Formula & Space group & System & Functional & Work function [eV] & experiment \\
\hline
Y3RhSi3 & C2/m & (001) surface, ending in Y over Si & r2SCAN meta-GGA & 3.0 & - \\
orthorhombic Ni₅Si & Cmmm & (010) slab, top layer 2 Ni, then 2 Ni & r2SCAN meta-GGA & 4.9 & - \\
hexagonal LuAuSi & P6̄m2 & (101̄0) slab, top layer a half layer of Lu, then Si & r2SCAN meta-GGA & 2.9 & - \\
Ti2VIn & P4/mmm & (100) surface, ending in VIn over 2 Ti & r2SCAN meta-GGA & 3.5 & - \\
antiperovskite La₃InN & - & (100) slab, top layer LaIn, then La₂N & r2SCAN+rVV10 & 2.9 & - \\
A15 V₃Au & - & (100) slab, top layer a half layer of V, then V₂Au & r2SCAN meta-GGA & 4.1 & - \\
tetragonal ZrPd₂Pt₅ & I4/mmm & (101) slab, top layer a half layer of Pt, then Pd, Pt and Zr & r2SCAN meta-GGA & 4.9 & - \\
D022 TaPd₃ & I4/mmm & (112) slab, top layer TaPd₃, then TaPd₃ & r2SCAN meta-GGA & 4.9 & - \\
InF & P4/nmm & (100) surface, ending in InF over InF & r2SCAN+rVV10 & 3.7 & - \\
tetragonal Ba₉In₄ & I4/m & (100) slab, top layer a half layer of Ba, then In & r2SCAN meta-GGA & 2.4 & - \\
monoclinic EuAl₃(BO₃)₄ & C2 & (001) slab, top layer O, then O and B & r2SCAN meta-GGA & 6.6 & - \\
1T-NiTe2 & P-3m1 & (10-10) surface, ending in Te over Ni & r2SCAN+rVV10 & 5.0 & NiTe2 (P-3m1): work function = 4.5 eV (single crystal, (0001) face, 300 K, low-energy cutoff in two-photon photoemission) \\